Simulation summary

Sc$_3$GaAlN$_5$ [R3m], -1.5% strain applied along the [0001] axis by DFT-r2SCAN => min. optical phonon freq. at Γ (imag. as negative) 66.53 cm-1, mean high-frequency relative permittivity 5.832, direction-averaged n(0) 2.415, n$_e$ − n$_o$ -0.057
Si$_3$Ge$_2$Sn [I-4m2], -3.6% strain applied along the [001] axis by GFN1-xTB (tight binding) => min. optical phonon freq. at Γ (imag. as negative) 47.51 cm-1
GaAl3As3Bi [R3m] by PET-OMAD-S (machine-learned potential) => average volume per atom 24.9 Å^3/atom
Ag$_2$CdSnSe$_2$Te$_2$ [Fmm2] by HISS => computed lowest direct bandgap 0.661 eV
PdAuIn$_2$ [P4/mmm] by DFT-PBEsol => computed band gap E$_g$ 0.00 eV
LaAl [P63/mmc], on the lattice of SrAl by DFT-HSE06 => computed band gap E$_g$ 0.00 eV [expt.: unstrained LaAl (Cmcm): band gap = 0 eV (a metal, no gap)]
LiBiOSe [P4/nmm], -2.25% isotropic strain within the (001) plane by r²SCAN+D3(BJ) => min. optical phonon freq. at Γ (imag. as negative) 58.38 cm-1, mean high-frequency relative permittivity 7.620, direction-averaged n(0) 2.760, n$_e$ − n$_o$ -0.260
MnHfF$_6$ [Fm-3m] by DFT-r2SCAN (remark: without LO-TO splitting) => top zone-centre optical mode 655 cm-1
MgTe [P42/mnm], at 4 GPa by DFT-PBEsol (remark: doubtful: the result may have an error that comes from the set-up or the analysis) => min. optical phonon freq. at Γ (imag. as negative) 29.43 cm-1
Ti$_3$Cu$_2$ [I4/mmm] by DFT-PBEsol => ρλ along the c-axis 18.77 10⁻¹⁶ Ω m², Poisson's ratio (Voigt–Reuss–Hill average) 0.318, longitudinal wave speed c$_L$ in a polycrystal 5.825 km s⁻¹, S-wave velocity of the polycrystalline material 3.012 km s⁻¹, Debye temperature from elastic constants 412.9 K [expt.: Cu0.4Ti0.6 (alloy, amorphous): Debye temperature = 306 K (calorimetric, melt-spun ribbon, from low-temperature T^3 term, pulse calorimetry)]
In$_5$PAs$_2$Sb$_2$ [Imm2] by PET-OMat-S (machine-learned potential) => Hill-averaged shear modulus G$_H$ 22.67 GPa, Hill-averaged Young's modulus 58.08 GPa, Poisson's ratio (Voigt–Reuss–Hill average) 0.281, Vickers hardness H$_V$ from an empirical formula 3.423 GPa, longitudinal wave speed c$_L$ in a polycrystal 3.764 km s⁻¹, S-wave velocity of the polycrystalline material 2.077 km s⁻¹
Sr2AuBiO6 [C2/m], +0.8% biaxial strain in the (010) plane by DFT-r2SCAN (remark: without LO-TO splitting) => top zone-centre optical mode 674 cm-1